Relaxed structures from a DFT study of Au on Ge's site in GeO2 (P3121)

They can include metastable forms and reference structures, such as a clean host or a free molecule. Learned potentials proposed many of the starting structures, and made any amorphous part.

A periodic cell (AuGe53O108, charge -3), relaxed in r2SCAN:
162
Lattice="7.4813 -4.3193 -11.3487 0 8.6387 -11.3487 7.4813 4.3193 11.3487" pbc="T T T"
O 8.183 5.946 -18.4
O 8.085 2.59 -17.57
Ge 6.433 2.36 -17.054
O 5.834 3.901 -16.474
O 6.2 1.278 -15.666
O 3.751 5.624 -15.701
O 8.636 5.673 -15.533
Ge 7.236 -0.045 -15.156
Ge 4.782 4.324 -15.135
Ge 9.681 4.343 -15.035
O 8.647 2.98 -14.618
O 6.141 7.341 -14.619
O 11.229 7.272 -14.625
O 8.22 0.35 -13.744
O 5.726 4.729 -13.697
O 10.59 4.702 -13.561
Ge 8.869 1.901 -13.24
Ge 11.383 6.226 -13.205
Ge 6.308 6.312 -13.185
O 5.571 1.722 -12.757
O 3.126 6.138 -12.719
O 7.993 6.064 -12.719
O 8.073 2.599 -11.825
O 5.529 7.029 -11.782
O 10.557 6.967 -11.835
Ge 6.396 2.391 -11.337
Ge 8.89 6.701 -11.344
Ge 3.825 6.905 -11.255
O 5.774 3.972 -10.883
O 13.162 8.143 -10.907
O 8.213 -0.457 -10.809
O 10.784 3.787 -10.761
O 8.337 8.288 -10.828
O 3.281 8.462 -10.762
O 6.2 1.325 -9.962
O 13.595 5.501 -10.003
O 8.726 5.594 -9.978
O 3.668 5.668 -9.984
Au 1.499 9.049 -9.968
O 11.087 1.095 -9.906
O 7.304 -2.942 -9.503
Ge 4.734 4.374 -9.508
Ge 7.282 8.638 -9.458
Ge 7.141 -0.093 -9.449
Ge 9.739 4.266 -9.43
Ge 12.262 8.567 -9.447
O 0.939 7.184 -9.151
O 3.726 2.996 -9.053
O 11.168 7.229 -9.019
O 6.301 7.251 -9.034
O 8.645 2.982 -8.938
O 5.907 -1.066 -8.683
O 8.239 0.322 -8.096
O 5.747 4.699 -8.097
O 10.717 4.659 -8.013
O 8.257 9.019 -8.032
O 13.01 8.922 -7.902
Ge 6.571 -2.549 -7.834
Ge 1.36 6.298 -7.74
Ge 8.83 1.876 -7.572
Ge 3.91 1.956 -7.642
Ge 11.372 6.239 -7.577
Ge 6.387 6.257 -7.577
O 3.55 8.54 -7.501
O 3.001 6.005 -7.157
O 5.568 1.738 -7.108
O 10.512 1.668 -7.075
O 8.053 5.971 -7.065
O 13.032 5.973 -7.071
O 3.054 2.649 -6.265
O 5.783 -1.943 -6.218
O 8.047 2.591 -6.156
O 13.009 2.595 -6.19
O 10.546 6.946 -6.179
O 5.588 7.029 -6.228
O 10.59 -1.75 -6.099
Ge 3.811 7.156 -6.064
Ge 4.109 -1.986 -5.769
Ge 1.398 2.363 -5.754
Ge 11.344 2.348 -5.678
Ge 6.356 2.428 -5.683
Ge 8.876 6.7 -5.687
Ge 8.894 -1.97 -5.634
O 5.778 4.023 -5.261
O 3.475 -0.408 -5.228
O 0.76 3.9 -5.202
O 10.731 3.921 -5.177
O 8.235 8.261 -5.197
O 8.29 -0.373 -5.147
O 3.377 8.477 -4.954
O 3.708 5.918 -4.572
O 1.28 1.241 -4.405
O 6.173 1.332 -4.31
O 11.175 1.293 -4.27
O 8.711 5.662 -4.265
O 6.307 10.054 -4.211
Ge 4.629 4.564 -4.011
Ge 2.405 -0.01 -3.883
Ge 7.208 -0.004 -3.807
Ge 12.244 -0.01 -3.752
Ge 9.732 4.314 -3.779
Ge 7.292 8.672 -3.76
O 3.667 3.16 -3.464
O 13.678 2.942 -3.318
O 8.678 3 -3.28
O 11.199 7.319 -3.296
O 8.816 11.655 -3.338
O 6.195 7.418 -3.221
O 3.318 0.53 -2.479
O 5.635 4.773 -2.538
O 8.179 0.384 -2.375
O 10.762 4.682 -2.393
O 8.392 9.008 -2.421
O 13.215 0.374 -2.329
Ge 3.87 2.148 -2.024
Ge 8.844 1.932 -1.88
Ge 13.902 1.937 -1.873
Ge 6.326 6.249 -1.909
Ge 11.382 6.258 -1.903
Ge 8.958 10.605 -1.929
O 0.619 1.776 -1.45
O 5.533 1.832 -1.49
O 10.518 1.674 -1.405
O 3.058 5.974 -1.4
O 8.006 5.971 -1.428
O 5.569 10.236 -1.404
O 3.035 2.863 -0.647
O 8.026 11.247 -0.578
O 8.02 2.638 -0.487
O 13.022 2.662 -0.523
O 10.514 6.914 -0.514
O 5.53 6.801 -0.433
Ge 11.377 2.336 -0.003
Ge 6.336 2.368 -0.021
Ge 8.838 6.668 -0.033
Ge 6.402 10.928 0.005
Ge 1.474 2.314 0.051
Ge 3.868 6.518 0.079
O 10.719 3.902 0.468
O 8.199 8.221 0.474
O 5.693 3.88 0.597
O 6.202 1.271 1.353
O 11.215 1.255 1.369
O 8.666 5.6 1.36
Ge 9.726 4.293 1.869
Ge 7.22 8.573 1.914
Ge 4.634 4.076 2.009
O 8.694 2.966 2.386
O 6.169 7.22 2.355
O 3.718 2.652 2.502
O 10.711 4.716 3.264
O 8.216 8.95 3.308
O 5.654 4.603 3.361
Ge 8.928 1.937 3.809
Ge 6.329 6.176 3.764
Ge 3.913 1.601 3.974
O 10.605 1.717 4.235
O 8.014 5.966 4.227
O 5.66 1.739 4.321
O 8.138 2.671 5.208
Ge 6.462 2.441 5.705
O 5.828 4.002 6.225

A periodic cell (AuGe23O48, charge -3), relaxed in r2SCAN with forces of up to 0.35 eV/Å left:
72
Lattice="-4.9875 -8.6387 0 -9.9751 0 0 0 0 -11.3487" pbc="T T T"
Ge -10.899 -1.89 -11.334
Ge -3.636 -6.281 -11.155
O -9.286 -4.684 -10.898
O -4.29 -4.639 -10.909
O -1.649 -0.327 -10.946
O -6.24 -2.687 -10.12
O -8.669 -7.25 -9.964
O -11.235 -2.945 -9.971
O -13.957 -7.229 -9.745
Ge -5.301 -4.078 -9.585
Ge -7.619 -8.589 -9.527
Ge -10.226 -4.296 -9.433
O -11.413 -5.485 -8.962
O -6.395 -5.364 -9.01
O -8.972 -1.496 -9.033
O -3.643 -1.268 -8.973
Au -12.755 -8.472 -8.661
O -6.618 -8.124 -8.167
O -9.145 -4.069 -8.08
O -4.306 -3.81 -8.149
Ge -11.39 -6.776 -7.721
Ge -6.165 -6.496 -7.669
O -6.845 -1.279 -7.68
Ge -8.389 -2.482 -7.634
Ge -3.582 -2.322 -7.55
O -9.676 -7.021 -7.205
O -4.539 -6.702 -7.052
O -1.959 -2.727 -7.012
O -7.111 -3.309 -6.583
O -7.117 -6.131 -6.239
O -11.985 -6.003 -6.187
O -9.361 -1.844 -6.213
O -4.486 -1.657 -6.204
Ge -6.237 -1.905 -5.89
Ge -8.81 -6.358 -5.822
Ge -3.67 -6.126 -5.637
Ge -10.974 -2.129 -5.636
O -6.835 -0.308 -5.306
O -4.249 -4.536 -5.178
O -1.618 -0.52 -5.203
O -9.418 -4.865 -5.139
O -8.808 -7.461 -4.431
O -13.861 -7.254 -4.282
O -11.268 -3.163 -4.214
O -6.137 -2.651 -4.193
Ge -12.805 -8.628 -3.904
Ge -2.652 -0.003 -3.88
Ge -5.227 -4.069 -3.77
Ge -10.298 -4.551 -3.63
O -8.866 -1.33 -3.393
O -6.213 -5.463 -3.291
O -3.62 -1.33 -3.273
O -11.247 -5.867 -3.002
O -11.766 -8.432 -2.511
O -6.651 -8.116 -2.51
O -9.099 -3.992 -2.428
O -4.11 -3.909 -2.405
Ge -8.509 -2.383 -2.013
Ge -6.021 -6.576 -1.932
Ge -3.424 -2.38 -1.877
Ge -11.166 -7.094 -1.532
O -6.835 -2.546 -1.48
O -9.389 -7.009 -1.385
O -1.748 -2.595 -1.4
O -4.425 -6.922 -1.295
O -6.928 -5.918 -0.559
O -9.266 -1.673 -0.573
O -4.277 -1.698 -0.508
O -11.98 -5.983 -0.411
Ge -6.03 -1.591 -0.189
O -11.372 -8.53 -0.026
Ge -8.581 -6.215 -0.043

A periodic cell (AuGe53O108, charge -3), relaxed in r2SCAN with forces of up to 0.18 eV/Å left:
162
Lattice="7.4813 -4.3193 -11.3487 0 8.6387 -11.3487 7.4813 4.3193 11.3487" pbc="T T T"
O 8.129 2.548 -17.529
Ge 6.479 2.339 -17.068
O 5.759 3.899 -16.613
O 3.718 5.616 -15.668
O 6.19 1.34 -15.615
O 8.748 5.625 -15.569
Ge 4.78 4.286 -15.203
Ge 7.207 -0.001 -15.097
Ge 9.77 4.266 -15.083
O 6.266 7.227 -14.708
O 11.181 7.323 -14.606
O 8.644 3.025 -14.538
O 5.811 4.628 -13.812
O 8.243 0.358 -13.716
O 10.772 4.678 -13.677
Ge 6.439 6.188 -13.288
Ge 8.86 1.914 -13.189
Ge 11.4 6.251 -13.216
O 8.115 5.96 -12.777
O 3.098 6.103 -12.819
O 5.534 1.68 -12.749
O 5.658 6.882 -11.892
O 8.019 2.595 -11.787
O 10.561 6.946 -11.819
Ge 3.915 7.048 -11.522
Ge 8.879 6.691 -11.365
Ge 6.33 2.395 -11.338
O 5.678 3.974 -10.938
O 10.719 3.979 -10.851
O 8.227 8.256 -10.889
O 13.232 8.274 -10.878
O 8.194 -0.427 -10.848
O 3.721 5.913 -10.119
O 13.639 5.626 -9.993
O 6.14 1.326 -9.95
O 11.234 1.415 -9.896
O 8.677 5.656 -9.946
O 8.583 -2.968 -9.696
Ge 4.646 4.515 -9.6
Ge 7.195 -0.01 -9.469
Ge 7.226 8.641 -9.48
Ge 12.239 8.624 -9.464
Ge 9.709 4.32 -9.445
O 3.606 3.183 -9.03
O 1.057 7.111 -9.007
O 11.208 7.286 -8.964
O 6.153 7.365 -8.952
O 6.118 -1.297 -8.931
O 8.657 3 -8.948
Au 2.297 8.729 -8.637
O 5.687 4.746 -8.188
O 8.288 8.987 -8.114
O 8.154 0.388 -8.034
O 10.71 4.68 -8.038
O 13.206 9.019 -8.047
Ge 3.857 2.09 -7.656
Ge 6.381 -2.379 -7.563
Ge 1.617 6.158 -7.584
Ge 11.381 6.237 -7.553
Ge 6.281 6.276 -7.56
O 3.139 7.311 -7.559
Ge 8.798 1.943 -7.536
O 5.529 1.829 -7.161
O 13.034 5.944 -7.057
O 7.979 6.016 -7.106
O 8.002 -2.621 -6.967
O 10.471 1.682 -7.047
O 2.82 5.223 -6.539
O 10.569 -1.775 -6.199
O 5.524 -1.679 -6.179
O 13.017 2.604 -6.19
O 10.503 6.939 -6.19
O 3.066 2.499 -6.132
O 7.975 2.657 -6.145
O 5.471 6.778 -6.099
Ge 3.856 -1.952 -5.719
Ge 1.369 2.418 -5.704
Ge 6.287 2.399 -5.669
Ge 11.354 2.363 -5.682
Ge 3.735 6.515 -5.712
Ge 8.821 6.703 -5.72
Ge 8.931 -1.957 -5.622
O 3.101 -0.416 -5.35
O 0.656 3.93 -5.19
O 10.731 3.938 -5.193
O 8.2 8.273 -5.23
O 8.346 -0.362 -5.143
O 5.611 3.882 -5.068
O 3.295 8.136 -5.074
O 6.145 1.225 -4.358
O 1.133 1.343 -4.312
O 11.201 1.328 -4.26
O 8.673 5.648 -4.307
O 6.121 9.943 -4.344
O 3.752 5.666 -4.073
Ge 2.187 0.002 -3.897
Ge 7.243 -0.024 -3.812
Ge 12.244 -0.016 -3.79
Ge 9.711 4.322 -3.806
Ge 7.205 8.662 -3.814
Ge 4.605 4.192 -3.614
O 8.626 11.629 -3.384
O 8.682 2.984 -3.311
O 6.202 7.319 -3.303
O 11.188 7.308 -3.33
O 13.676 2.985 -3.205
O 3.699 2.811 -3.037
O 3.342 0.213 -2.61
O 8.267 9.039 -2.451
O 8.199 0.381 -2.379
O 13.282 0.352 -2.41
O 10.721 4.695 -2.408
O 5.782 4.629 -2.336
Ge 8.907 10.613 -1.962
Ge 8.848 1.94 -1.895
Ge 6.356 6.229 -1.931
Ge 11.357 6.264 -1.92
Ge 13.93 1.892 -1.833
Ge 3.821 1.592 -1.605
O 5.59 1.643 -1.38
O 10.522 1.673 -1.413
O 8.044 6.03 -1.444
O 5.599 10.37 -1.404
O 0.598 1.616 -1.264
O 3.041 5.998 -1.325
O 8.085 11.302 -0.56
O 13.031 2.571 -0.466
O 8.049 2.663 -0.501
O 5.559 6.97 -0.531
O 10.522 6.96 -0.53
O 3.012 2.649 -0.427
O 3.561 0.102 -0.048
Ge 6.369 2.406 -0.01
Ge 11.353 2.351 -0.009
Ge 3.908 6.739 0.019
Ge 8.839 6.747 -0.045
Ge 6.452 11.041 0.008
Ge 1.416 2.262 0.213
O 10.718 3.928 0.446
O 8.203 8.302 0.446
O 5.732 3.967 0.495
O 8.664 5.663 1.341
O 11.155 1.286 1.384
O 6.257 1.396 1.433
Ge 9.728 4.358 1.846
Ge 4.73 4.337 1.906
Ge 7.267 8.69 1.911
O 8.702 3.033 2.377
O 3.611 3.119 2.418
O 6.18 7.35 2.35
O 10.789 4.816 3.165
O 5.79 4.701 3.273
O 8.276 8.902 3.31
Ge 3.693 1.782 3.613
Ge 6.385 6.286 3.739
Ge 8.839 1.935 3.753
O 5.414 1.619 4.155
O 10.508 1.665 4.238
O 8.05 6.024 4.239
O 7.915 2.575 5.104
Ge 6.221 2.318 5.551
O 5.686 3.907 6.112

A periodic cell (AuGe53O108, charge -3), relaxed in r2SCAN with forces of up to 0.39 eV/Å left:
162
Lattice="7.4813 -4.3193 -11.3487 0 8.6387 -11.3487 7.4813 4.3193 11.3487" pbc="T T T"
O 8 2.622 -17.643
Ge 6.369 2.423 -17.056
O 5.706 3.981 -16.575
O 6.203 1.415 -15.607
O 3.731 5.707 -15.63
O 8.83 5.662 -15.53
Ge 7.21 0.054 -15.125
Ge 4.758 4.363 -15.136
Ge 9.87 4.338 -14.993
O 6.361 7.19 -14.726
O 8.728 3.093 -14.482
O 11.337 7.256 -14.504
O 5.839 4.647 -13.773
O 8.208 0.422 -13.725
O 10.975 4.683 -13.657
Ge 6.522 6.196 -13.273
Ge 8.86 1.945 -13.157
Ge 11.673 6.208 -13.096
O 3.193 6.124 -12.858
O 8.195 5.936 -12.77
O 5.523 1.709 -12.74
O 5.733 6.926 -11.897
O 8.01 2.624 -11.761
O 10.692 6.852 -11.758
Ge 3.981 7.082 -11.557
Ge 8.999 6.641 -11.364
Ge 6.315 2.425 -11.319
Ge 8.818 -1.999 -11.226
O 8.202 -0.343 -10.859
O 5.648 4.003 -10.931
O 8.373 8.215 -10.871
O 10.741 3.794 -10.776
O 13.323 8.184 -10.749
O 3.737 5.998 -10.12
O 8.232 -3.025 -9.962
O 13.453 5.362 -10.016
O 8.726 5.594 -9.962
O 11.176 1.13 -9.875
O 6.118 1.348 -9.936
Ge 4.607 4.56 -9.607
Ge 7.173 0 -9.481
Ge 7.355 8.587 -9.472
Ge 9.716 4.248 -9.425
Ge 12.286 8.609 -9.411
O 0.557 6.885 -9.293
O 3.574 3.212 -9.061
O 6.289 7.286 -8.995
O 6.096 -1.278 -8.921
O 8.645 2.951 -8.917
O 11.171 7.33 -8.913
Au 2.167 8.936 -8.902
O 5.631 4.741 -8.173
O 8.36 8.957 -8.066
O 8.141 0.351 -8.032
O 10.689 4.66 -8.012
O 13.201 9.041 -7.964
Ge 1.149 6.195 -7.809
O 3.783 8.435 -7.754
Ge 3.842 2.129 -7.681
Ge 6.277 6.257 -7.569
Ge 6.404 -2.351 -7.55
Ge 8.805 1.89 -7.515
Ge 11.313 6.238 -7.542
O 5.497 1.832 -7.155
O 2.819 5.911 -7.192
O 8.028 -2.624 -6.964
O 10.476 1.632 -7.024
O 7.944 5.965 -7.049
O 12.967 5.971 -7.029
O 10.673 -1.922 -6.178
O 5.577 -1.615 -6.162
O 13.002 2.547 -6.161
O 3.009 2.704 -6.228
O 7.981 2.617 -6.134
O 5.408 6.754 -6.132
O 10.46 6.91 -6.148
Ge 3.672 6.586 -5.788
Ge 3.908 -1.899 -5.708
Ge 1.344 2.434 -5.722
Ge 6.293 2.365 -5.669
Ge 8.782 6.677 -5.676
Ge 9.011 -2 -5.644
Ge 11.34 2.307 -5.64
O 3.136 -0.363 -5.36
O 8.455 -0.384 -5.171
O 10.727 3.896 -5.17
O 0.694 3.977 -5.195
O 8.146 8.239 -5.189
O 5.621 3.862 -5.072
O 3.229 8.148 -5.099
O 6.189 1.159 -4.387
O 3.517 5.473 -4.376
O 1.162 1.36 -4.332
O 8.647 5.616 -4.269
O 11.191 1.249 -4.242
O 6.232 10.02 -4.216
Ge 2.215 0.02 -3.897
Ge 7.328 -0.061 -3.849
Ge 9.709 4.303 -3.786
Ge 12.297 -0.037 -3.737
Ge 4.524 4.162 -3.694
Ge 7.249 8.675 -3.723
O 8.702 2.954 -3.286
O 13.637 3.057 -3.273
O 11.175 7.365 -3.295
O 8.655 11.66 -3.348
O 6.161 7.39 -3.22
O 3.651 2.806 -3.043
O 3.398 0.237 -2.643
O 8.254 0.343 -2.394
O 13.311 0.408 -2.372
O 5.642 4.698 -2.414
O 10.735 4.71 -2.41
O 8.392 9.019 -2.425
Ge 8.905 1.893 -1.887
Ge 13.934 1.976 -1.896
Ge 6.312 6.224 -1.908
Ge 11.344 6.284 -1.91
Ge 8.973 10.625 -1.94
Ge 3.826 1.581 -1.568
O 0.647 1.804 -1.457
O 8.007 6.001 -1.457
O 5.604 1.69 -1.405
O 10.586 1.664 -1.414
O 3.038 5.949 -1.324
O 5.85 10.426 -1.229
O 8.103 2.6 -0.488
O 13.077 2.622 -0.484
O 10.487 6.936 -0.514
O 8.246 11.296 -0.497
O 2.996 2.651 -0.403
O 5.546 6.834 -0.43
O 3.625 0.139 -0.1
Ge 6.423 2.336 -0.001
Ge 11.413 2.34 -0.002
Ge 8.807 6.684 -0.038
Ge 3.897 6.541 0.103
Ge 6.728 10.986 0.355
O 10.759 3.906 0.469
O 8.168 8.211 0.532
O 5.804 3.889 0.551
O 8.64 5.571 1.322
O 6.337 1.297 1.42
O 11.225 1.267 1.379
Ge 9.745 4.316 1.854
Ge 7.106 8.486 1.939
Ge 4.756 4.113 1.963
O 3.802 2.736 2.434
O 8.744 2.98 2.402
O 6.096 7.096 2.353
O 10.761 4.847 3.186
O 5.738 4.532 3.379
O 8.071 8.801 3.385
Ge 3.969 1.539 3.781
Ge 8.916 1.907 3.795
Ge 6.333 6.123 3.802
O 10.6 1.669 4.25
O 5.694 1.656 4.271
O 8.024 5.967 4.262
O 8.112 2.593 5.205
Ge 6.42 2.379 5.678
O 5.801 3.952 6.186

A periodic cell (AuGe23O48, charge -2, atomic moments summing to 0.9 μB), relaxed in r2SCAN with forces of up to 0.16 eV/Å left:
72
Lattice="-4.9875 -8.6387 0 -9.9751 0 0 0 0 -11.3487" pbc="T T T"
Ge -3.851 -6.131 -11.307
Ge -11.04 -2.033 -11.244
O -4.381 -4.47 -10.922
O -9.3 -4.747 -10.808
O -1.692 -0.439 -10.847
O -4.472 -7.197 -10.079
O -6.293 -2.535 -10.021
O -8.649 -7.269 -9.902
O -11.323 -3.126 -9.88
Ge -5.366 -3.959 -9.545
Ge -7.573 -8.568 -9.421
Ge -10.283 -4.465 -9.364
Au -12.945 -8.147 -9.103
O -6.443 -5.257 -8.973
O -9.094 -1.336 -8.881
O -3.577 -1.265 -8.881
O -11.265 -5.823 -8.823
O -6.611 -8.033 -8.052
O -4.324 -3.785 -8.118
O -9.259 -4.053 -7.991
O -11.327 -8.585 -7.915
Ge -6.071 -6.401 -7.674
Ge -8.673 -2.419 -7.601
Ge -3.555 -2.334 -7.493
Ge -10.972 -6.94 -7.441
O -4.392 -6.617 -7.183
O -6.971 -2.7 -7.144
O -9.261 -6.92 -7.021
O -1.956 -2.786 -6.921
O -6.847 -5.869 -6.157
O -11.834 -6.18 -6.062
O -4.462 -1.633 -6.147
O -9.371 -1.968 -6.015
Ge -6.173 -1.899 -5.8
Ge -13.55 -6.217 -5.676
Ge -8.485 -6.224 -5.61
Ge -11.027 -2.203 -5.503
O -6.907 -0.397 -5.266
O -4.119 -4.629 -5.136
O -1.646 -0.58 -5.129
O -9.295 -4.808 -4.981
O -13.934 -7.372 -4.386
O -6.283 -2.942 -4.358
O -8.635 -7.377 -4.283
O -11.314 -3.244 -4.108
Ge -5.241 -4.245 -3.82
Ge -7.898 -0.052 -3.847
Ge -2.661 -0.09 -3.783
Ge -10.3 -4.597 -3.521
O -6.333 -5.565 -3.377
O -8.942 -1.373 -3.288
O -3.704 -1.4 -3.273
O -11.307 -5.889 -2.95
O -11.815 -8.428 -2.5
O -6.667 -8.254 -2.395
O -4.287 -3.932 -2.373
O -9.15 -4.04 -2.281
Ge -6.128 -6.632 -1.981
Ge -8.598 -2.416 -1.888
Ge -3.552 -2.427 -1.839
Ge -11.264 -7.088 -1.465
O -4.445 -6.738 -1.532
O -6.9 -2.501 -1.425
O -9.479 -7.018 -1.328
O -1.891 -2.693 -1.326
O -6.971 -5.969 -0.575
O -4.355 -1.637 -0.503
O -12.107 -5.959 -0.356
O -9.389 -1.787 -0.438
Ge -6.095 -1.529 -0.15
O -11.456 -8.468 -0.01
Ge -8.609 -6.271 -0.006

A periodic cell (AuGe53O108, charge -2, atomic moments summing to 0.9 μB), relaxed in r2SCAN with forces of up to 0.15 eV/Å left:
162
Lattice="7.4813 -4.3193 -11.3487 0 8.6387 -11.3487 7.4813 4.3193 11.3487" pbc="T T T"
O 5.786 4.765 -19.416
O 8.093 2.523 -17.41
Ge 6.401 2.386 -17
O 5.753 3.959 -16.543
O 8.682 5.565 -15.665
O 6.124 1.339 -15.601
O 3.727 5.677 -15.635
Ge 7.161 0.002 -15.113
Ge 9.708 4.248 -15.099
Ge 4.752 4.334 -15.14
O 6.28 7.224 -14.707
O 8.606 2.992 -14.552
O 11.175 7.273 -14.631
O 8.122 0.381 -13.684
O 5.774 4.66 -13.738
O 10.726 4.654 -13.709
Ge 6.425 6.225 -13.256
Ge 8.771 1.926 -13.156
Ge 11.385 6.211 -13.229
O 8.105 5.997 -12.763
O 5.495 1.753 -12.706
O 3.098 6.117 -12.736
O 5.661 6.958 -11.868
O 7.962 2.697 -11.786
O 10.572 6.916 -11.827
Ge 3.926 7.087 -11.47
Ge 8.89 6.718 -11.355
Ge 8.656 -1.886 -11.331
Ge 11.307 2.289 -11.268
Ge 6.277 2.511 -11.311
O 8.113 -0.234 -10.888
O 5.624 4.091 -10.908
O 13.171 8.25 -10.9
O 10.731 3.888 -10.796
O 8.293 8.295 -10.848
O 8.024 -2.95 -10.106
O 13.609 5.635 -9.954
O 3.727 6.036 -10.012
O 11.112 1.225 -9.871
O 6.095 1.478 -9.892
O 8.705 5.679 -9.939
Ge 7.133 0.113 -9.466
Ge 4.621 4.597 -9.533
Ge 12.263 8.674 -9.455
Ge 9.722 4.341 -9.428
Ge 7.315 8.664 -9.417
Au 2.058 9.101 -9.123
O 3.591 3.247 -9.001
O 6.044 -1.154 -8.905
O 8.644 3.051 -8.918
O 1.004 7.235 -8.938
O 6.273 7.347 -8.927
O 11.203 7.366 -8.929
O 8.156 0.436 -8.053
O 3.278 0.551 -8.133
O 5.677 4.772 -8.118
O 10.728 4.728 -8.029
O 8.364 9.015 -8.038
O 3.652 8.674 -7.923
Ge 6.415 -2.294 -7.609
Ge 3.849 2.143 -7.642
Ge 1.369 6.239 -7.575
Ge 8.808 1.977 -7.529
Ge 6.336 6.288 -7.523
Ge 11.372 6.293 -7.544
O 8.09 -2.483 -7.112
O 5.505 1.834 -7.12
O 13.038 6.031 -7.053
O 10.481 1.715 -7.047
O 3.015 5.854 -7.018
O 8.011 5.998 -7.037
O 13.013 2.612 -6.175
O 3.016 2.685 -6.175
O 10.518 6.968 -6.151
O 10.674 -1.889 -6.099
O 5.628 -1.673 -6.143
O 7.983 2.676 -6.13
O 5.507 6.83 -6.066
Ge 8.974 -1.973 -5.671
Ge 3.949 -1.907 -5.69
Ge 1.343 2.404 -5.704
Ge 11.352 2.371 -5.66
Ge 8.85 6.704 -5.657
Ge 6.308 2.382 -5.646
Ge 3.828 6.512 -5.597
O 3.212 -0.368 -5.289
O 10.738 3.941 -5.153
O 8.193 8.253 -5.151
O 8.425 -0.385 -5.132
O 0.708 3.946 -5.146
O 3.246 8.101 -5.097
O 5.596 3.853 -5.029
O 6.198 1.207 -4.342
O 11.169 1.281 -4.285
O 8.682 5.646 -4.253
O 3.608 5.47 -4.173
O 6.225 9.976 -4.209
Ge 2.2 -0.025 -3.879
Ge 7.292 -0.053 -3.815
Ge 12.218 -0.042 -3.785
Ge 9.713 4.31 -3.765
Ge 7.236 8.623 -3.707
Ge 4.563 4.08 -3.583
O 8.682 2.968 -3.294
O 13.554 3.001 -3.333
O 11.16 7.34 -3.306
O 8.63 11.607 -3.345
O 6.153 7.324 -3.224
O 3.635 2.742 -2.986
O 3.272 0.19 -2.527
O 8.213 0.36 -2.36
O 13.185 0.358 -2.366
O 10.711 4.709 -2.365
O 8.316 9.001 -2.363
O 5.692 4.623 -2.318
Ge 8.834 1.93 -1.872
Ge 13.806 1.945 -1.933
Ge 6.296 6.198 -1.871
Ge 11.318 6.294 -1.892
Ge 8.912 10.608 -1.905
O 0.545 1.86 -1.556
Ge 3.752 1.545 -1.489
O 10.51 1.698 -1.386
O 7.987 6.007 -1.404
O 5.577 10.306 -1.394
O 5.529 1.646 -1.325
O 2.955 5.974 -1.317
O 13.006 2.645 -0.518
O 8.018 2.661 -0.493
O 5.482 6.867 -0.452
O 10.465 6.983 -0.51
O 8.05 11.277 -0.517
O 2.885 2.648 -0.377
O 3.563 0.147 -0.01
Ge 6.356 2.372 0.032
Ge 11.346 2.403 0.003
Ge 8.794 6.736 -0.017
Ge 6.399 11.022 0.011
O 5.689 3.918 0.547
O 10.71 3.973 0.477
O 8.161 8.291 0.49
O 11.189 1.347 1.404
O 8.63 5.663 1.376
O 6.303 1.385 1.496
Ge 9.725 4.385 1.884
Ge 7.189 8.654 1.927
Ge 4.68 4.205 1.968
O 8.728 3.044 2.434
O 6.123 7.311 2.364
O 3.735 2.838 2.524
O 5.716 4.666 3.328
O 8.185 8.946 3.347
Ge 8.948 1.958 3.809
Ge 6.339 6.248 3.755
Ge 4.041 1.673 3.862
O 10.636 1.715 4.24
O 8.022 6.044 4.224
O 5.752 1.698 4.312
O 8.167 2.624 5.25
Ge 6.49 2.388 5.742
O 5.807 3.944 6.203
O 8.605 5.595 6.982

A periodic cell (AuGe23O48, atomic moments summing to 0.9 μB), relaxed in r2SCAN with forces of up to 0.11 eV/Å left:
72
Lattice="-4.9875 -8.6387 0 -9.9751 0 0 0 0 -11.3487" pbc="T T T"
Ge -11.114 -2.045 -11.286
O -7.199 -0.401 -11.27
O -4.222 -4.506 -10.982
O -9.162 -4.701 -10.823
O -1.706 -0.448 -10.803
O -8.785 -7.341 -9.976
O -6.217 -2.869 -9.951
O -13.401 -6.829 -9.907
O -11.241 -3.098 -9.87
Ge -5.191 -4.238 -9.523
Au -7.858 -0.004 -9.45
Ge -10.165 -4.417 -9.393
Ge -2.745 -0.005 -9.449
O -11.162 -5.805 -8.969
O -6.239 -5.577 -9.044
O -8.477 -1.791 -8.98
O -3.804 -1.306 -8.93
O -6.709 -8.205 -8.084
O -4.185 -3.946 -8.096
O -9.192 -4.15 -7.938
O -12.199 -8.238 -7.625
Ge -6.127 -6.61 -7.613
Ge -3.582 -2.388 -7.55
Ge -11.22 -6.742 -7.475
Ge -8.482 -2.613 -7.425
O -1.892 -2.581 -7.104
O -9.566 -7.115 -6.972
O -4.493 -6.859 -7.045
O -6.821 -2.813 -6.9
O -7.024 -5.964 -6.245
O -11.982 -5.836 -6.163
O -9.361 -1.753 -6.154
O -4.374 -1.714 -6.121
Ge -8.656 -6.298 -5.696
Ge -11.054 -1.912 -5.69
Ge -3.653 -6.203 -5.646
Ge -6.03 -1.954 -5.577
O -9.229 -4.694 -5.235
O -1.688 -0.34 -5.189
O -4.312 -4.653 -5.141
O -6.678 -0.38 -5.139
O -13.762 -7.314 -4.276
O -11.291 -2.972 -4.294
O -8.725 -7.298 -4.24
O -6.269 -2.932 -4.127
Ge -10.269 -4.333 -3.861
Ge -7.732 -0.003 -3.774
Ge -2.7 -0.002 -3.775
Ge -5.277 -4.317 -3.705
O -11.239 -5.737 -3.448
O -6.284 -5.684 -3.258
O -8.791 -1.32 -3.273
O -3.746 -1.337 -3.308
O -11.662 -8.273 -2.409
O -6.671 -8.312 -2.364
O -9.304 -3.995 -2.425
O -4.239 -3.948 -2.332
Ge -11.01 -6.696 -1.985
Ge -6.05 -6.744 -1.863
Ge -8.65 -2.446 -1.917
Ge -3.668 -2.347 -1.859
O -9.357 -6.942 -1.435
O -4.364 -6.927 -1.376
O -6.994 -2.792 -1.415
O -2.034 -2.673 -1.314
O -11.809 -5.812 -0.682
O -4.577 -1.549 -0.569
O -6.871 -6.075 -0.453
O -9.474 -1.812 -0.498
Ge -13.457 -6.035 -0.126
Ge -6.238 -1.91 -0.084
Ge -8.562 -6.264 -0.01
